According to r2SCAN, cubic LiZnP in F4̄3m, cubic (remark: without LO-TO splitting) has a highest zone-center phonon of 377 cm⁻¹. As measured, it has a highest zone-centre phonon of 363 cm⁻¹ (Raman scattering).
According to r2SCAN, orthorhombic NaGe₂N₃ in Cmc2₁, orthorhombic has an elastic constant (C11) of 307 GPa, an elastic constant (C12) of 112 GPa, an elastic constant (C13) of 70.3 GPa, an elastic constant (C22) of 265 GPa, an elastic constant (C23) of 74.6 GPa and an elastic constant (C33) of 292 GPa.
At the HSE06 + spin-orbit coupling level, electrons in ScSnSe3 in Cmc21 shows a Seebeck coefficient at 600 K (doping 1e+18 per cm³) of 3 μV/K, a Seebeck coefficient at 600 K (doping 1e+19 per cm³) of 3 μV/K, a Seebeck coefficient at 600 K (doping 1e+20 per cm³) of 4 μV/K and a Seebeck coefficient at 600 K (doping 1e+21 per cm³) of 6 μV/K.
At the r2SCAN level, BaCuSn2 in Cmcm shows a phonon energy below which half of the resistivity at 77 K lies of 8.5 meV.
According to r2SCAN and r2SCAN+rVV10, Y2Te3 in Fddd has a highest polar longitudinal frequency of 202 cm-1.
According to r2SCAN+rVV10 and r2SCAN, monoclinic SrCl₂·2H₂O in C2/c, monoclinic has a strongest Raman line of 3556 cm-1, a strongest Raman line percent of area of 25, a strongest Raman line efficiency of 74 ×10⁻⁹ per cm per sr, a total Raman efficiency of 290 ×10⁻⁹ per cm per sr and a mean electronic permittivity of 2.72.
At the r2SCAN+rVV10 and r2SCAN level, MgZnTeSe in R3m shows a largest shear thickness coupling k2 of 0.8 %, a largest clamped film e31f of 0.14 C/m² and a largest harvesting figure of 0.3 GPa.
According to r2SCAN+U, monoclinic GaV₂O₅ in C2/c, monoclinic has a rms displacement at 298 K (O, a) of 0.080 Å, a rms displacement at 298 K (O, b) of 0.085 Å and a rms displacement at 298 K (O, c) of 0.100 Å.